Task: estimate the HSE result for a (1 0 0)-oriented SrMg2PtSi surface (I4mm) (11.0 Å slab).
Answer: computed band-gap energy 0.00 eV

Q: What does PBEsol+DMFT give for a (1 1 0)-oriented MnCo2Ga3 surface (P4/mmm) (3.9 Å slab)?
A: The maximum PM-phase persistent d-shell moment is 3.539 Bohr magnetons and the maximum equal-time d-shell moment is 3.684 Bohr magnetons.

Q: What does LDA give for a neutral Ti antisite on the Ga site in Ti5Ga2C3 (R-3m) (calculated in a cell of 40 atoms)?
A: The mean density of states in a window of roughly ±0.4 eV centred on E_F is 0.432 states/eV per atom.

Q: What does r²SCAN give for a (10-11)-oriented surface of YScO3 (yttrium scandate) (R-3) (9.1 Å slab)?
A: The γ_surf is 1.83 J m⁻².

Task: estimate the LDA result for Mn12Al23Tl (Amm2) (remark: not the ground state).
Answer: mean density of states in a window of roughly ±0.4 eV centred on E_F 0.529 states/eV per atom, electron spin polarization in an energy window around E_F -35.57 % and max. atomic spin moment m_s 2.484 Bohr magnetons

Q: What does GW (G₀W₀@PBE) give for rock salt sodium bromide?
A: The computed band-gap energy is 6.74 eV.
In experiments on it, the band gap is 7.1 eV.

Task: estimate the HSE result for Ag5BiTe6 (C2/m).
Answer: mean density of states in a window of roughly ±0.4 eV centred on E_F 0.459 states/eV per atom

Task: estimate the HSE result for In3BN4 (P63mc).
Answer: computed largest energy gap near the Fermi level 1.172 eV and computed energy separation between the highest filled and lowest empty states 1.172 eV

Task: estimate the r²SCAN result for MoPt (P4/mmm).
Answer: mean density of states in a window of roughly ±0.2 eV centred on E_F 0.795 states/eV per atom and avg. Fermi velocity v_F 4.741 10⁵ m/s

Q: What does r2SCAN+SOC give for a neutral Se antisite on the Ge site in Cu2HgGeSe2Te2 (Fmm2) (32-atom cell, chemical potentials of the pure elements) (remark: doubtful: it includes the strain energy of another functional's geometry)?
A: The formation energy E_f is 1.61 eV.

Task: estimate the LDA result for a neutral Be vacancy in BeCdSe2 (I-42d) (calculated in a cell of 32 atoms) (remark: doubtful).
Answer: total spin magnetic moment of the cell 0.062 Bohr magnetons

Task: estimate the r²SCAN result for a sheet of BiScTe3 (R3m) (2 layers) (remark: doubtful).
Answer: E_vac − E_VBM 5.45 eV

Q: What does r²SCAN give for Pt-site Bi in L12-ordered CrPt3 (1 in every 24 substituted)?
A: The mean density of states in a window of roughly ±0.4 eV centred on E_F is 1.007 states/eV per atom, the electron spin polarization in an energy window around E_F is 56.99 % and the max. atomic spin moment m_s is 3.296 Bohr magnetons.

Q: What does r²SCAN give for a neutral Si antisite on the Ge site (site 1 of 3) in ordered Sn0.5Si3.5Ge3C (Imm2) (calculated in a cell of 32 atoms)?
A: The mean outward displacement of first-shell atoms from the defect site is -0.030 Å and the max. displacement of host atoms is 0.032 Å.

Task: estimate the optB88-vdW result for a neutral Mg vacancy in Mg3Zr4 (P63/m) (28-atom cell, Zr-rich) (remark: doubtful: it includes the strain energy of another functional's geometry).
Answer: formation energy E_f 1.72 eV

Task: estimate the SevenNet-l3i5 (machine-learned potential) result for FeCo2Pt3 (Cm).
Answer: cell volume per atom 13.5 Å3/atom